First-principles data

r2SCAN+rVV10 gives monoclinic BaBi3O5Cl (No. 8) a magnetic moment of 0.00 μ_B/atom.

PBE predicts that Se (R-3) has a magnetic moment of 0.00 μ_B/atom.

r²SCAN predicts that UPS (Pmma) (remark: the magnetic order is undecided) has a magnetic moment of 0.86 μ_B/atom. In the lab, UPS (P4/nmm) shows a saturation moment per atom of 0.3467 μB (5 K, spontaneous moment from easy-axis magnetisation).

PBE predicts that cubic NaRh3O4 (No. 223) has a magnetic moment of 0.21 μ_B/atom.